We ran optB88-vdW on V2TaNbS8 (C2/m) and found that its formation energy is -1.2 eV/atom.
We ran PBE0@PBE on LaTaN2O (Fmmm) and found that its theoretical band gap is 2.5 eV. Experiment gives LaTaN2O (monoclinic perovskite, C2/m) a band gap of 1.95 eV (powder, UV-vis diffuse reflectance).
When K2HgO2 (I4/mmm) (uniaxially strained by +1% along [110]) is calculated with PET-OMat-S (machine-learned potential), the volume is 23 Å³/atom. As measured, unstrained K2HgO2 (I4/mmm) has a volume of 21.42 Å³/atom (diffraction).
We ran PET-OMat-S (machine-learned potential) on ZrTa (Pm-3m) and found that its volume is 20 Å³/atom.
When rock-salt VN is calculated with PET-OMAD-S (machine-learned potential), the shear modulus (Hill average) is 153.4 GPa, the Young's modulus (Hill average) is 397.1 GPa, the elastic constant C11 is 627.3 GPa, the elastic constant C12 is 168.5 GPa, the elastic constant C44 is 116.6 GPa and the Poisson's ratio (Hill average) is 0.294. Measurements on it find a shear modulus of 142 GPa (NaCl type) and a Young's modulus of 380 GPa (cubic, 298 K). Measurements on VN (Fm-3m) find a Poisson's ratio of 0.256 (film, VRH average of measured elastic constants). Measurements on VN (cubic, Fm-3m) find a C11 of 530 GPa (epitaxial single-crystal film on MgO(001), 1.2 um thick, SAW velocity directional variation), a C12 of 142 GPa (epitaxial single-crystal film on MgO(001), 2.6 um thick, SAW velocity directional variation) and a C44 of 138 GPa (epitaxial single-crystal film on MgO(001), 1.2 um thick, SAW velocity directional variation).
When beta-Si3N4 (under an applied pressure of 6 GPa) is calculated with optB88-vdW, the theoretical band gap is 4.4 eV. Experimentally, Si3N4 (amorphous) at ambient pressure has a band gap of 5.0 eV (298 K).
We ran PBE on Hf6Co16Si7 (Fm-3m) and found that its largest spin moment on one atom is 0.000 μB.
When gamma-SnF2 (biaxially strained by +2% in the (001) plane) is calculated with PBEsol (remark: without LO-TO splitting), the highest zone-center phonon is 412 cm-1.
When ZrCoAs (P4/nmm) is calculated with r2SCAN, the theoretical band gap is 0.0 eV.
We ran GW (G₀W₀@PBE) on ZrOS (P-4m2) (at 10 GPa) and found that its theoretical smallest direct gap is 2.756 eV.
We ran SevenNet-0+D3(BJ) (machine-learned potential) on HfZrO4 (P-4m2) (under biaxial strain of +2% in the (001) plane, other dimensions fixed) and found that its lowest optical phonon at the zone centre (negative if imaginary) is -37.78 cm⁻¹.
When Cd4SSe2Te (P3m1) is calculated with GLLB-SC, the hole mass (harmonic mean over directions) is 0.275 m_e.
When RuPtNi2Al8 (C2) is calculated with revPBE, the density of states within about 0.4 eV of the Fermi level is 0.463 states/eV per atom.
When Fe4PbSi3 (R3) is calculated with PET-OMat-S (machine-learned potential), the shear modulus (Hill average) is 57.90 GPa, the Young's modulus (Hill average) is 151.1 GPa, the elastic constant C11 is 220.1 GPa, the elastic constant C12 is 83.70 GPa, the elastic constant C13 is 83.72 GPa and the elastic constant C33 is 220.5 GPa.
When Al (Fm-3m) is calculated with PBEsol, the density of states within about 0.2 eV of the Fermi level is 0.402 states/eV per atom, the shear modulus (Hill average) is 33.82 GPa, the Young's modulus (Hill average) is 89.34 GPa, the elastic constant C11 is 121.0 GPa, the elastic constant C12 is 64.01 GPa and the elastic constant C44 is 37.91 GPa. Experiment gives it a shear modulus of 26 GPa (fcc), a Young's modulus of 68.9 GPa (fcc, 298 K), a C11 of 108 GPa (fcc, single crystal, 298 K), a C12 of 62 GPa (fcc) and a C44 of 28 GPa (single crystal, 300 K).
When Al3PAsSb (P3m1) (uniaxially strained by +1% along [11-20]) is calculated with PET-OMAD-S+D3(BJ) (machine-learned potential), the energy relative to the unstrained cell is 0.609 meV/atom and the uniaxial stress, positive in tension is 0.822 GPa.
We ran PBEsol on GdTaO4 (P2/c) (biaxially strained by +1% in the (001) plane) and found that its largest spin moment on one atom is 6.785 μB, its energy relative to the unstrained cell is 1.762 meV/atom and its mean in-plane stress, positive in tension is 2.553 GPa.
We ran PBEsol on Ca2NbSnO6 (I4/m) and found that its volume is 13 Å³/atom.
When RbPb2PBr2 (P-6m2) (under biaxial strain of +2% in the (0001) plane, other dimensions fixed) is calculated with HSE06@PBE, the theoretical smallest direct gap is 0.484 eV.
When MnRh3B2C2 (P-6m2) (uniaxially strained by -1.2% along [0001]) is calculated with LDA, the lattice constant a is 3.181 Å, the lattice constant c is 8.475 Å, the density is 9.150 g/cm³, the mean distance to the nearest neighbour is 1.964 Å, the shortest distance from C to its first shell of neighbours is 1.530 Å and the longest distance from C to its first shell of neighbours is 1.530 Å.
We ran PBE on YAl3N4 (Cmmm) and found that its formation energy is -1.1 eV/atom.
We ran GLLB-SC on an isolated sheet of Mo2SSe3 (strained +0.8% along both in-plane axes) and found that its electron effective mass is 0.45 m_e.
When MgCu4O5 (I-4) is calculated with MACE-MPA-0 (machine-learned potential), the shear modulus (Hill average) is 13.96 GPa, the Young's modulus (Hill average) is 40.09 GPa, the elastic constant C11 is 152.6 GPa, the elastic constant C12 is 119.3 GPa, the elastic constant C13 is 119.4 GPa and the elastic constant C33 is 108.0 GPa.
When SnGe3Si2N8 (Pm) (biaxially strained by +1.5% in the (001) plane) is calculated with LDA, the hole mass (harmonic mean over directions) is 1.613 m_e, the energy relative to the unstrained cell is 4.626 meV/atom and the mean in-plane stress, positive in tension is 4.071 GPa.